First-principles data

DFT-PBE run on Y2Zr3Al3 in Amm2, No. 38, +2% biaxial strain in the (010) plane finished: mean atomic volume = 23 Å³/atom
PET-OMat-S (machine-learned potential) run on EuZn2Ge2 in P4/nmm, No. 129 finished: mean atomic volume = 20 Å³/atom
DFT-r2SCAN run on K2SeBr6 in Fm-3m, No. 225, -1% uniaxial strain along [110] finished: mean atomic volume = 32 Å³/atom; vs experiment: unstrained K2SeBr6 (Fm-3m): volume 30.91 Å³/atom (diffraction)
rev-vdW-DF2 run on PtP2SnSe6 in C2, No. 5, -1% uniaxial strain along [001] finished: mean atomic volume = 26 Å³/atom